trigonal HfSSe (P-3m1), P substituting for S, doped with 12.5% phosphorus | HSE06 hybrid DFT | computed energy separation between the highest filled and lowest empty states: 0.000 eV
monoclinic GaIn2Sb2As (Cm), (010) slab, 6.7 Å thick | DFT (PBE) | IP: 4.73 eV
Zn3CdTe4 (P-43m) | DFT (PBE) | average volume per atom: 30.9 Å³/atom
hexagonal TaSiC2 (P63mc) | DFT (PBEsol) | heat of formation: 0.10 eV per atom
zinc-blende boron monophosphide (F-43m), (110) slab, 6.4 Å thick | DFT (PBEsol) | computed minimum direct energy gap: 1.457 eV; vs experimental value: BP (F-43m): smallest direct gap 4.25 eV (film, photo- and electroreflectance)
orthorhombic TiHfSi4 (F222), neutral Ti on the Si site (10-fold site), vs. pure elements, 36 atoms/cell | PET-OMAD-S (machine-learned potential) | formation energy E_f: 0.66 eV
tetragonal anhydrous lithium hydroxide (P4/nmm) | r²SCAN+D3(BJ) (remark: doubtful) | lattice parameter c: 4.116 angstrom | mean layer spacing: 4.116 angstrom; vs experimental value: a = 3.557, c = 4.349 Å (tetragonal)
rhombohedral Zn2PBr (R3m), nanosheet, N = 2 layers | PBE+D3(BJ) (remark: doubtful) | CBM depth below vacuum: 4.02 eV
orthorhombic NiPdSi2 (Pmn21), (010) slab, 10.7 Å thick | DFT-LDA (remark: doubtful: it includes the strain energy of another functional's geometry) | surface energy: 2.05 J m⁻²
trigonal InAgAu3 (P3m1), neutral Au vacancy (next to 3 Ag, 6 Au and 2 In), 30-atom supercell | DFT-LDA | DOS within ~0.4 eV of EF: 0.295 states/eV per atom
trigonal CSi3 (P3m1), (11-20) slab, 5.1 Å thick | r2SCAN meta-GGA | average nearest-neighbor distance ⟨dNN⟩: 1.941 angstrom | height difference between the highest and lowest nuclei in the film: 4.564 angstrom | min. internuclear distance: 1.611 angstrom
orthorhombic RuW (Amm2) | MACE-MPA-0 (machine-learned potential) | average volume per atom: 15.0 Å³/atom
InSbSeTe2 (R3m), Bi substituting for Se, 14.3% Bi | PBE+D3(BJ) | lattice parameter a: 4.201 angstrom | lattice parameter c: 28.66 angstrom | mean dopant–neighbour distance over the 3 closest atoms: 2.968 angstrom | ΔV/V (per-atom volumes): 0.793 %
orthorhombic Hf2N2S (Immm), neutral interstitial N, vs. pure elements, 25 atoms/cell | DFT (PBE) (remark: doubtful: it includes the strain energy of another functional's geometry) | formation energy E_f: 2.35 eV
hexagonal AlSrSi (P-6m2), (11-20) slab, 8.5 Å thick | DFT (PBEsol) | computed energy gap: 0.00 eV; vs experimental value: bulk AlSrSi (phase not stated): band gap 0 eV (a metal, no gap)
CuAu-ordered GaInSb2 | DFT (PBEsol) (remark: doubtful) | Hill shear modulus: 19.11 GPa | isotropic Young's modulus in the Voigt–Reuss–Hill (VRH) scheme: 50.47 GPa | c11: 65.80 GPa | c12: 38.70 GPa | c13: 35.35 GPa | c33: 70.58 GPa